MACE-MPA-0 (machine-learned potential) predicts that Mn2Au3Ni3 (No. 115) has an average volume per atom of 14 Å³/atom.

GGA-PBEsol gives CaC2-type barium peroxide (+1.5% uniaxial strain along [110]) an E(ε) − E(0) of 1.374 meV/atom and a uniaxial stress (+ tensile, − compressive) of 1.921 GPa.

LDA gives Li2TaNbO6 (R-3) a computed electronic band gap of 2.7 eV.

GGA-PBEsol predicts that CaCeRu2O6 (No. 155) (at 2 GPa) has a magnetization M of 0.2 μ_B/atom.

PET-OMat-S (machine-learned potential) gives NbFeP (F-43m) an average volume per atom of 14 Å³/atom.

GGA-PBE gives Cs2YTa2O8 (No. 123) an average volume per atom of 18 Å³/atom.

GFN1-xTB (tight binding) predicts that TiW2MoS8 (Pmm2) has a compression modulus of 56 GPa.

PET-OMAD-S (machine-learned potential) predicts that Cu2Te (Fm-3m) has a ΔHf of 0.2 eV per atom. When Cu2Te (phase not stated) is measured, the formation enthalpy is -10 kcal/mol, or -0.145 eV/atom (298 K).

PET-OMat-S+D3(BJ) (machine-learned potential) gives ordered AlSb0.75P0.25 (No. 215) (-3% biaxial strain in the (001) plane) (remark: without LO-TO splitting) a highest Γ-point phonon frequency of 392 cm⁻¹.

PBE+D3 predicts that Al2NP (No. 187) has an average volume per atom of 20 Å³/atom.

PBE+D3(BJ) gives ordered W0.25Mo0.75S2 (No. 25) (+2% biaxial strain in the (010) plane, other dimensions held) a conduction-band effective mass of 0.63 m_0.

RPBE predicts that HfSiO4 (I-4m2) (+0.75% biaxial strain in the (001) plane) has an E(ε) − E(0) of 1.169 meV/atom and an average in-plane normal stress (+ tensile, − compressive) of 2.031 GPa.

GGA-PBEsol predicts that cubic potassium bismuthide (No. 225) (+1% uniaxial strain along [110]) has a computed electronic band gap of 0.2 eV.

optB88-vdW gives ordered CdS0.75Se0.25 (No. 156) (-0.5% biaxial strain in the (0001) plane) a conduction-band effective mass of 0.09 m_0.

r²SCAN+D3(BJ) predicts that vulcanite copper(II) telluride (No. 59) has a lattice parameter a of 3.218 angstrom, a b-axis lattice constant of 3.957 angstrom, a lattice constant c of 7.039 angstrom, a density of 7.083 g/cc and a ⟨dNN⟩ of 2.582 angstrom. Measurements on it find a = 3.154, b = 4.093, c = 6.962 Å (vulcanite, orthorhombic Pmmn, on the paper's own axes) and a density of 7.09 g/cm³ (orthorhombic, 298 K).

LAK gives Ti3CrMo2N6 (P-6) (+1.5% biaxial strain in the (0001) plane) a computed electronic band gap of 0.0 eV.

GGA-PBE gives Al3PAs2 (No. 44) (+2% uniaxial strain along [100], other dimensions held) a ⟨dNN⟩ of 2.433 angstrom, a shortest As nearest-neighbour distance of 2.486 angstrom and a d_max from As to its first coordination shell of 2.494 angstrom.

GGA-PBEsol predicts that AlIn2N3 (No. 164) (remark: doubtful) has a reciprocal of the direction-averaged inverse hole effective mass of 0.664 m_0.

LDA gives Ag3Cu3In2 (No. 25) a ΔHf of 0.0 eV per atom.

GGA-PBEsol gives AuPb4 (No. 68) (started as Aea2) a ΔHf of 0.0 eV per atom.

PET-OMAD-S (machine-learned potential) gives AgZn2InSe4 (No. 121) (remark: without LO-TO splitting) a highest Γ-point phonon frequency of 217 cm⁻¹.

GGA-PBEsol predicts that MgAlCH (No. 123) has a lowest zone-centre optic mode frequency (negative when imaginary) of 193.1 cm⁻¹.

PBE+D3 gives In5GaP6 (No. 156) a reciprocal of the direction-averaged inverse hole effective mass of 0.120 m_0.

BLYP predicts that Zr2VRu3Si3 (No. 38) (-1% biaxial strain in the (001) plane) has a DOS within ~0.2 eV of EF of 0.613 states/eV per atom, a spin polarization P close to the Fermi level of 12.19 % and a maximum local spin moment of 0.813 μB.

GFN1-xTB (tight binding) predicts that ordered Hf0.25Ti0.75O2 (No. 3) (+2% biaxial strain in the (001) plane) (remark: doubtful) has a conduction-band effective mass of 4.50 m_0.

r²SCAN gives Zn2SSe (P3m1) (+0.75% biaxial strain in the (0001) plane) a computed direct gap Eg,dir of 2.079 eV.

LDA gives BaSrZr2O6 (No. 225) a density of 5.967 g/cc, a ⟨dNN⟩ of 2.232 angstrom, a lattice parameter a of 8.244 angstrom and an average Zr-site bond length (6 nearest neighbors) of 2.061 angstrom.

rev-vdW-DF2 predicts that PdHf2 (No. 225) has a computed electronic band gap of 0.0 eV.

PET-OMat-S (machine-learned potential) gives In3NTe3 (No. 189) (remark: without LO-TO splitting) a highest Γ-point phonon frequency of 520 cm⁻¹.

WC predicts that Ti3Nb3Ga2 (No. 25) has a computed electronic band gap of 0.0 eV.

rSCAN gives Mg4SnSiO8 (No. 216) a computed direct gap Eg,dir of 4.039 eV.

GGA-PBEsol predicts that Ge2Bi2Te5 (No. 8) (-3% uniaxial strain along [010]) has an E(ε) − E(0) of 12.06 meV/atom and a uniaxial stress (+ tensile, − compressive) of -4.178 GPa.